Computed values

CrFCl2 (Immm), -1% biaxial strain in the (001) plane by vdW-DF-C09 -> magnetization M 0.75 μB per atom
Nb1 Ni8 V1 (Pmmm) by SevenNet-l3i5 (machine-learned potential) -> K_0 200 GPa
Cr1 Ir6 Ru2 (C2/m), -0.8% (001) biaxial strain by LDA -> electronic density of states near the Fermi level (within about 0.2 eV) 0.905 states/eV per atom
Cu2 Si2 U1 (I4/mmm) by TASK -> magnetization M 0.53 μB per atom [experimental value: net moment = 0.35 μB/atom (at 2 K, by magnetisation measurements, on a single crystal)]
Cl1 F3 H2 Li6 (Cm) by SevenNet-0 (machine-learned potential) (remark: doubtful: it relaxed to a cell whose proportions differ from the given one's by over 8%) -> V/N 10.3 Å³/atom
Co1 Ni2 Ru1 Si8 (R-3m), P = 6 GPa by GFN1-xTB (tight binding) -> V/N 14.2 Å³/atom
Mg7NiO8 (P4/mmm) by PBEsol -> V/N 9.2 Å³/atom
C4H5N3S (P-1) by SOGGA11 (remark: doubtful) -> hole eff. mass (directional harmonic avg.) 5.313 m0
Co2NiGa (P4/mmm) by PET-OMat-S (machine-learned potential) (remark: doubtful: the cell is unstable against strain in DFT) -> G_H 56.90 GPa, VRH Young's modulus 153.7 GPa, elastic stiffness c11 215.5 GPa, elastic stiffness c12 175.8 GPa, elastic stiffness c13 140.6 GPa, elastic stiffness c33 209.3 GPa
ZrGaAl2 (I4/mmm) by PET-OMAD-S (machine-learned potential) -> formation energy from the elements -0.51 eV/atom
TaP (I41md) by PET-OMAD-S (machine-learned potential) -> V/N 15.4 Å³/atom
Ag1 Hg1 I1 S1 (Pmma), +2.4% (001) biaxial strain by LDA -> effective mass of electrons 0.22 m0
Ba1 In1 Zn1 (P63/mmc) by PET-OMAD-S (machine-learned potential) (remark: without LO-TO splitting) -> highest optical phonon frequency at Γ 137 cm⁻¹
Mg5In (Amm2) by rMS-RPBEl -> V/N 23.5 Å³/atom
B2 Ir3 Pu1 (P6/mmm), +0.8% (0001) biaxial strain by LDA -> magnetization M 0.86 μB per atom
Sc2InGaN4 (Amm2) by HLE17 -> calculated electronic band gap 2.08 eV
Al1 C1 Ni2 Ru1 (P4/mmm) by RPA@PBEsol (remark: doubtful: it includes the strain energy of another functional's geometry) -> formation energy from the elements -0.15 eV/atom
Al2 Ge1 Mn1 (Cmcm), spin-restricted by LDA -> V/N 14.1 Å³/atom
H4 Mn1 N1 S6 Sb3 (R3) by HISS -> magnetization M 0.33 μB per atom
Mg2 Pb1 Sr1 Te4 (P2/m) by SevenNet-l3i5 (machine-learned potential) -> K_0 38 GPa
Co2 Cr1 Ge1 (P4/mmm) by PBEsol -> formation energy from the elements -0.08 eV/atom
niobium(IV) selenide (Pa-3) by GFN1-xTB (tight binding) -> electronic density of states near the Fermi level (within about 0.4 eV) 2.261 states/eV per atom, G_H 23.69 GPa, VRH Young's modulus 63.47 GPa, ΔE vs. 1T structure 29.96 meV/atom, ν (Hill average) 0.340, polycrystalline longitudinal sound velocity 3.687 km/s
B1 Ga3 P4 (Amm2) by SCAN+rVV10 -> hole eff. mass (directional harmonic avg.) 0.238 m0
Cd6SSeTe4 (Cm) by LDA -> hole eff. mass (directional harmonic avg.) 0.228 m0